Compound	Space group	System	Functional	Remark	Result	observed
Sn₃SiO₅ (101) surface	P2₁	-	DFT (r2SCAN)	-	valence band maximum below the vacuum level 5.12 eV	-
HfSnS3	Pnma	(100) surface	r²SCAN+rVV10	-	surface formation energy 0.33 J/m²	-
HgAg₂GeTeSe₃	Cm	-	DFT (r2SCAN)	-	shear modulus 14 GPa; modulus of elasticity 37 GPa	-
Sb₂Te₂S	R3̄m	-	r²SCAN+D4	-	shear modulus 18 GPa; modulus of elasticity 45 GPa	-
LiBC4N4	P-43m	(111) surface	r²SCAN+rVV10	may be polar	surface formation energy 0.46 J/m²	-
GaMgAgSe₃	C222₁	-	DD-r²SCANH with spin-orbit coupling	-	calculated energy gap 2.41 eV	-
Sr2ZrO4	Pbam	-	DFT (r2SCAN)	-	heat of formation -3.40 eV per atom	-
ZrScN₂	P4/mmm	Ni at infinite dilution	DFT (r2SCAN)	-	ΔH_sol(Ni) 1.40 eV; enthalpy of solution of Ni at saturation 1.40 eV; Ni solute misfit volume ΔV -2.8 Å³	-
Ag3AsO4	P-43n	-	DFT (r2SCAN)	-	magnetic moment 0.00 μB per atom	-
Zn₄LaCa	Imm2	-	r²SCAN+rVV10	-	elongation ratio of the Wulff shape 1.16; flatness of the equilibrium crystal shape 1.082; percentage area of the main crystallographic form in the equilibrium habit 37 %; Wulff-averaged surface energy 1.05 J/m²; formation energy of a 5 nm nanoparticle -0.170 eV per atom; equilibrium morphology sphericity 0.93	-
2H-NbS₂	-	-	r²SCAN+rVV10	-	interlayer sliding barrier 2.29 meV Å⁻²	-
Cs2SiP2	Ibam	-	hybrid DFT (HSE06)	-	average volume per atom 33.6 Å^3/atom	volume = 32.66 Å³/atom (diffraction)
Be₂Rh₃La	P6/mmm	-	DFT (r2SCAN)	-	average volume per atom 14.7 Å^3/atom	-
Pd₃Co₄	I4/mmm	-	revTPSS	-	average volume per atom 12.3 Å^3/atom	-
zinc-blende CdSe	F4̄3m	-	r²SCAN+rVV10	-	volumetric mass density 5.59 g/cc; formation energy with respect to competing phases -379 meV/atom; E_coh per atom 2.73 eV per atom	density = 5.67 g/cm³ (zincblende); CdSe (P63mc): cohesive energy = 484 kJ/mol (heats of formation)
Bi2SiSe4	R-3m	-	rev-vdW-DF2	-	volumetric mass density 6.81 g/cc; formation energy with respect to competing phases 129 meV/atom	-
MgLu₂S₄ (100) surface	Fd3̄m	-	r²SCAN+rVV10	may be polar	surface formation energy 1.05 J/m²	-
D022 Al₃Ta	-	-	DFT (r2SCAN)	-	volumetric mass density 6.95 g/cc; formation energy with respect to competing phases -119 meV/atom; E_coh per atom 5.05 eV per atom; total density of states (TDOS) at E_F 0.16 per eV per atom	density = 7.02 g/cm³ (given as specific gravity), cohesive energy = 4.79 eV per atom (DO22, derived from heat of formation)
TcPt₁₅Se₁₆	Fmmm	-	DFT (r2SCAN)	-	average volume per atom 21.8 Å^3/atom	-
AlGaAg₂S₄ (102) surface	I4̄	-	DFT (r2SCAN)	-	surface formation energy 0.57 J/m²	-
GaCu₃S₄	I4̄2m	-	DFT (r2SCAN)	-	volumetric mass density 4.50 g/cc; formation energy with respect to competing phases 0 meV/atom; E_coh per atom 3.80 eV per atom; total density of states (TDOS) at E_F 0.73 per eV per atom	-
alpha-cristobalite SiO₂	P4₁2₁2	-	DFT (r2SCAN)	-	self-trapped hole level depth 1.87 eV; stabilisation energy of the self-trapped hole relative to the delocalised hole 0.598 eV	-
Co₉YSi₄	I4/mcm	-	DFT (r2SCAN)	-	average volume per atom 12.1 Å^3/atom	-
ScLiRb₂Cl₆	Fm3̄m	-	hybrid DFT (HSE06)	-	calculated min. direct gap 5.35 eV	-
WCs₂O₄	C2/m	-	r²SCAN+rVV10	-	magnetic moment 0.00 μB per atom	-
Ni₂KGe₂ (001) surface	I4/mmm	non-spin-polarized	DFT (r2SCAN)	-	surface formation energy 0.38 J/m²	-
NiSc₂P	Amm2	-	DFT (r2SCAN)	-	average volume per atom 16.7 Å^3/atom	-
Rb2SbBr5	I4mm	(112) surface	r²SCAN+rVV10	-	surface formation energy 0.16 J/m²	-
Lu	P63/mmc	-	r²SCAN+rVV10	-	volumetric mass density 10.09 g/cc; formation energy with respect to competing phases 0 meV/atom; E_coh per atom 4.59 eV per atom; total density of states (TDOS) at E_F 0.81 per eV per atom	density = 9.85 g/cm³ (hcp, 293 K), cohesive energy = 102.16 kcal/mol (heat of sublimation at 298 K)
Bi₅CsTe₈	C2/m	-	hybrid DFT (HSE06)	-	calculated energy gap 1.19 eV	-
SnMo7(P2O7)8	P-1	-	r²SCAN+U	-	average volume per atom 13.0 Å^3/atom	-
NbVP	Pnma	(101) surface	DFT (r2SCAN)	-	E_vac − E_F 4.01 eV	-